wurtzite AlN (P6_3mc, no. 186), C in an interstitial position (C_i), charge +1, spin 1/2, about Cs symmetry, nucleus: Al with 3 N at 1.85 to 1.86 Å and 1 C at 1.95 Å, 2.72 Å from the atom with the most spin, mean of 2 alike by DD-PBE0 on HSE06 geometries (remark: the isotropic part lacks core polarization) => isotropic hyperfine parameter a for ²⁷Al 131 MHz, ²⁷Al anisotropic hyperfine constant b (A∥ = a + 2b) 14.9 MHz
hydroxylated m-ZrO2(-111) slab carrying 4.5 bridging OH per nm², reaction [C4H9S]* + Hf(NMe2)4 → NMe2* + [C4H9S]Hf(NMe2)3 (Hf(NMe2)4 = tetrakis(dimethylamido)hafnium) at a full inhibitor layer of butanethiol (bound by BuSH + OH* → C4H9S* + H2O; 3.0 per nm²), 1.33 nm² cell by optB88-vdW//r2SCAN+rVV10 (remark: not checked against measurements) => E(separated products) − E(separated reactants) 0.79 eV
Ru (P6_3/mmc, no. 194), free-standing (11-20) slab, 1.76 nm thick,, 13 atomic layers by PBEsol on rescaled r2SCAN geometries (remark: functionals differ widely on its moments) => electronic density of states at the Fermi energy, N(EF) 1.02 states/(eV atom)
pre-reaction complex of the gas-phase ligand exchange NbI5 + SiH3N(CH3)2 → Nb(N(CH3)2)I4 + SiH3I, singlet by ωB97X-D3(BJ) => length of the Nb–I bond that is cleaved in the reaction 2.68 Å, Mayer bond order (MBO) of the Nb–I bond cleaved during the reaction 1.20, length of the Si–N bond that is cleaved in the reaction 1.80 Å, Mayer bond order (MBO) of the Si–N bond cleaved during the reaction 0.86, distance between the Nb and N atoms that become bonded in the reaction 2.54 Å, Mayer bond order of the Nb–N bond formed in the reaction 0.30
bare RuAl(110), C atom (bonded to H, 2 C and Hf) of intact adsorbed HfCp(NMe2)3, coverage 1.00 per nm² by r2SCAN ΔSCF on r2SCAN+rVV10 geometries (remark: its lab check passed, but had no case like this; partly dissociated, with a bond stretched by over 18%; at best metastable, as a reacted form is lower) => C 1s binding energy (referenced to the Fermi level, calibrated to one measured line) 283.47 eV
gas-phase ion-pair formation e⁻ + TeMeCl → TeMe⁺ + Cl⁻ + e⁻ by B2GP-PLYP-D3(BJ)//ωB97X-D3(BJ) (remark: not checked against measurements) => thermochemical onset at 0 K 7.34 eV
molybdenum-doped monoclinic ZrO2, S.G. P21/c, cation-site fractions 12.5% Mo and 6.25% compensating vacancies, stress-free, one quasi-random Zr26Mo4O64 cell by LDA (remark: not checked against measurements) => average high-frequency dielectric constant ε∞ 5.59
OH-terminated amorphous Al2O3 (7.2 OH nm⁻²), reaction O-H* + Ru(EtCp)2 → O-Ru(EtCp)* + EtCpH (Ru(EtCp)2 = bis(ethylcyclopentadienyl)ruthenium) at a full inhibitor layer of butylphosphonic acid (bound by BuPO3H2 + OH* → PC4H10O3* + H2O; 5.4 per nm²), less one molecule per cell,, 1.11 nm² cell, gas at 10 Pa by transition-state theory on HSE06-D3(BJ)//r2SCAN+rVV10 (remark: not checked against measurements; a structure isn't fully relaxed; from a constrained structure, not a true saddle; one patch of a glass that a learned potential made; the reference layer relaxed to a lower form; the slab has a lower form; with estimated vibrations) => log10 of the first-order rate constant for reaction of the adsorbed species, in s⁻¹, at 250 °C -50.4
monoclinic (P21/c) Hf0.5Zr0.5O2 with Sn on 37.5% of the cation sites, stress-free, one quasi-random Sn12Hf10Zr10O64 cell by PBEsol (remark: not checked against measurements; the monoclinic phase is strongly distorted) => shortest axis of the pseudocubic unit cell 5.056 Å, intermediate-length cell edge in the pseudocubic setting 5.141 Å, largest of the three pseudocubic cell lengths 5.444 Å
nitrided SiO2 layer on (001)-oriented Si, Si atom (bonded to 1 N at 1.71 Å, 1 H at 1.81 Å and 2 Si at 2.32 to 2.37 Å; 2.0 Å from the defect's centre; 1.3 Å into the Si from the interface) at a regular Si-Si bond with added F (charge +1; 1.2 Å into the Si from the interface) in a stack by HSE06 (remark: one small model of the interface) => Si IAO charge (ground state) 0.76 e
vapor-phase ligand metathesis of Ni(CH2CHCH2)2 with Al(CH3)3 giving Ni(CH2CHCH2)(CH3) and Al(CH2CHCH2)(CH3)2 by ωB97X-D3(BJ) => ΔrS(298 K, 1 bar) 32.7 J/(mol K), zero-point vibrational energy contribution to the heat of reaction -1.0 kJ mol⁻¹
alpha-quartz O2Si, complex of P incorporated on the Si sublattice and a Si vacancy (PSi–VSi), charge -3 by r2SCAN (remark: such values missed their lab check; an unsure alignment) => initial-state chemical shift of the oxygen 1s binding energy for one atom 3.1 Å from the centre of the defect, referenced to the perfect lattice -2.15 eV, initial-state chemical shift of the oxygen 1s binding energy for one atom 4.1 Å from the centre of the defect, referenced to the perfect lattice -2.77 eV, oxygen 1s initial-state core-level shift (CLS) in binding energy with respect to the pristine crystal, for the one atom with the lower value among 2 inequivalent types 4.7 Å from the center of the defect -5.26 eV, O 1s BE shift vs. defect-free bulk in the initial-state approximation (single atom 4.7 Å from the defect centre, higher-valued of 2 environments at this distance) -2.40 eV, initial-state chemical shift of the oxygen 1s binding energy for one atom 4.9 Å from the centre of the defect, referenced to the perfect lattice -0.93 eV, initial-state chemical shift of the oxygen 1s binding energy for one atom 5.0 Å from the centre of the defect, referenced to the perfect lattice -1.05 eV
H–N bond scission in adsorbed NH to give adatoms on carbon-precovered Rh(111) (4.0 C atoms/nm²), 1.01 nm² cell by rev-vdW-DF2 (remark: not checked against measurements; the layer rearranges into a higher form than its reference, and a lower one may exist) => ΔE of reaction with adsorbates at infinite separation 0.34 eV
W(110) (clean) vs. a-HfO2 (6.7 OH nm⁻²), initial uptake of MoO2Cl2 after the inhibitor butanal (100 Pa; a full layer wherever it stays), precursor at 10 Pa by transition-state theory on rev-vdW-DF2//r2SCAN+rVV10 (no better than guessing on published processes) (remark: this method missed its lab check on sticking probabilities; first steps on ideal surfaces, not a film's selectivity; one patch of a glass that a learned potential made; the limits are for a further step that takes 1 s or no time; this approach missed its lab check on selectivity; uptake on HfO2 is rough; uptake on W(110) may be too high) => lower limit of the common logarithm of the W(110)-to-HfO2 uptake-rate ratio at 250 °C -2.4, lower limit of the common logarithm of the W(110)-to-HfO2 uptake-rate ratio at 400 °C -5.8, lower limit of the common logarithm of the W(110)-to-HfO2 uptake-rate ratio at 550 °C -7.7, upper bound of log_10(r_W(110)/r_HfO2), r = uptake rate, at 250 °C 0.0, upper bound of log_10(r_W(110)/r_HfO2), r = uptake rate, at 400 °C 0.1, upper bound of log_10(r_W(110)/r_HfO2), r = uptake rate, at 550 °C 0.4
amorphous phase of InGaZnO4 (3 K/ps quench), O atom (bonded to 2 In and 2 Zn; 2.73 Å from the defect) at interstitial H (charge -1; as H on metal; nearest metals Zn at 1.6 Å, Zn at 1.8 Å, Ga at 3.0 Å, Zn at 3.4 Å and Zn at 3.4 Å) by r2SCAN (remark: such values missed their lab check; a learned potential made the glass; usually not the lowest form at this charge; includes a lasting rearrangement of the glass) => ¹⁷O QCC (C_Q) 3.51 MHz, electric field gradient asymmetry parameter 0.20
amorphous InGaZnO_x (In/Ga/Zn molar ratio 1/4/1), O atom (bonded to 1 In and 3 Ga; to 1 In and 2 Ga without the defect; 3.03 Å from the defect) at an O vacancy holding one H (charge -1; as H on metal; the missing O was bonded to 3 Ga; nearest metals Ga at 1.8 Å, Ga at 2.2 Å, Ga at 2.4 Å, Ga at 2.8 Å and Zn at 3.2 Å) by r2SCAN (remark: such values missed their lab check; a learned potential made the glass; it may ionize in a larger cell; metals trap two of the electrons, and in HSE06 such forms are almost never as stable as charge +1) => ¹⁷O QCC (C_Q) 5.21 MHz, electric field gradient asymmetry parameter 0.40
isolated system of one neutral argon atom and one neutral bromine atom, lowest electronic state found, relative to the separate atoms by scalar-relativistic PBE0 (remark: not checked against measurements) => interaction energy ΔE_int at 1.1 Å 82.77 eV, interaction energy ΔE_int at 1.2 Å 55.21 eV, interaction energy ΔE_int at 1.3 Å 37.38 eV, interaction energy ΔE_int at 1.4 Å 25.97 eV, interaction energy ΔE_int at 1.5 Å 18.58 eV, interaction energy ΔE_int at 1.6 Å 13.27 eV
H-covered Si(001)-2×1, with one C atom just under the site, reaction H* + H* → H2(g) (recombinative desorption) at neighbouring atoms of two dimers in one row (Si-H and Si-H), 2.36 nm² cell by rev-vdW-DF2//r2SCAN+rVV10 (remark: r2SCAN+rVV10 missed its lab check on barriers) => ΔE‡ 2.47 eV, energy barrier of the reverse surface reaction, from adsorbed products 0.27 eV
rutile O2Sn (P4_2/mnm, no. 136), Mg incorporated on the Sn sublattice (MgSn), charge +1, spin 3/2, about Cs symmetry, nucleus: Sn with 6 O at 2.06 to 2.10 Å, 4.26 Å from the atom with the most spin, mean of 2 alike by HSE06 (remark: a lower, rearranged state exists; the ground state is unsure) => spin density integrated over the atom's Voronoi cell 0.000 electrons, Nd↑ − Nd↓ in the atom's PAW sphere 0.001 electrons
a-Si3N4 with 4.3 NH2/nm² and 4.3 NH/nm², H2 adsorbed on a full inhibitor layer of acetic acid (bound by AcOH + NH2* → C2H3O2* + NH3; 4.3 per nm²), 1.16 nm² cell by transition-state theory on rev-vdW-DF2//r2SCAN+rVV10 (remark: r2SCAN+rVV10 missed its lab check on layers' densities and losses; one patch of a glass that a learned potential made; the slab has a lower form) => molecular desorption activation energy from the local Arrhenius slope at 250 °C 0.00 eV, log10 of the rate constant for non-dissociative desorption in s⁻¹ at 150 °C 12.6, log10 of the rate constant for non-dissociative desorption in s⁻¹ at 250 °C 12.6, log10 of the rate constant for non-dissociative desorption in s⁻¹ at 350 °C 12.6, log10 of the rate constant for non-dissociative desorption in s⁻¹ at 450 °C 12.6
amorphous InGaZnO_x (In/Ga/Zn molar ratio 5/1/6), Zn atom (neighbours O at 1.90, 1.92 and 1.94 Å; nearest metal Ga at 2.69 Å; 5.12 Å from the defect) at an O vacancy holding one H (charge 0; as H on metal; the missing O was bonded to 3 In and 1 Ga; nearest metals In at 2.2 Å, Ga at 2.5 Å, In at 2.7 Å, In at 2.9 Å and Zn at 3.4 Å) by r2SCAN (remark: not checked against measurements; a learned potential made the glass; it may ionize in a larger cell; the isotropic part lacks core polarization; this form is never the stable one in HSE06) => ⁶⁷Zn isotropic hf coupling 136 MHz, ⁶⁷Zn hyperfine principal value (smallest in magnitude) 124 MHz, ⁶⁷Zn HFC tensor principal value of intermediate magnitude 127 MHz, largest-magnitude ⁶⁷Zn A-tensor principal component 157 MHz
HgTl intermetallic (Pm-3m, no. 221) by r2SCAN => unit cell dimension a 3.833 Å; vs expt.: a = 3.715 Å (diffraction)
gas-phase ion-pair formation e⁻ + NbF4(NHMe) → NbF3(NHMe)⁺ + F⁻ + e⁻ by r2SCAN-D4//ωB97X-D3(BJ) (remark: not checked against measurements) => thermochemical onset at 0 K 9.21 eV
amorphous In-Ga-O with In:Ga = 1:1, In atom (neighbours O at 2.07, 2.08, 2.16 and 2.27 Å; H at 1.89 Å; nearest metal Ga at 2.95 Å; 1.89 Å from the defect) at interstitial H (charge -1; as H on metal; nearest metals In at 1.9 Å, In at 2.0 Å, Ga at 2.6 Å, In at 2.9 Å and Ga at 3.4 Å) by r2SCAN ΔSCF (remark: not checked against measurements; a learned potential made the glass; usually not the lowest form at this charge; includes a lasting rearrangement of the glass; without the cell's charged background, about 0.2 eV higher per unit of positive charge) => In 3d chemical shift in binding energy, referenced to the average of all In sites in the defect-free film 0.15 eV